Calculated properties

With DFT (LDA), we obtain for NiPt₂ intermetallic (space group Fm3̄m) a volume of 14.8 Å³ per atom.

With PET-MAD-S 1.6+D3(BJ) (machine-learned potential), we obtain for Ga₂AlTl₃S₃Se₃ (space group Cm) a volume of 25.7 Å³ per atom.

Calculations on GaAlP2 (space group Pmc21) with DFT (LDA) yield a volume of 19.8 Å³ per atom.

With DFT (LDA), we obtain for the titanium silicide TiSi (space group Cmmm) a volume of 13.8 Å³ per atom.

With MACE-MPA-0 (machine-learned potential), we obtain for the barium aluminum zirconium oxide BaAl₂ZrO₆ (space group P2₁/m) a volume of 14.7 Å³ per atom.

Calculations on Hf₄AuCuAl₆ intermetallic (space group C2/m) with DFT-PBEsol yield a volume of 16.6 Å³ per atom.

With LDA+U, we obtain for Pb2FeNbO6 (space group Pmm2) (no spin) a volume of 11.7 Å³ per atom.

Calculations on GeBi₂Te₄ (space group R3̄m) ((0001) plane strained biaxially by -3%) with GFN1-xTB (tight binding) yield a volume of 27.7 Å³ per atom. As measured, unstrained GeBi2Te4 (R-3m) has a volume of 29.61 Å³/atom (diffraction).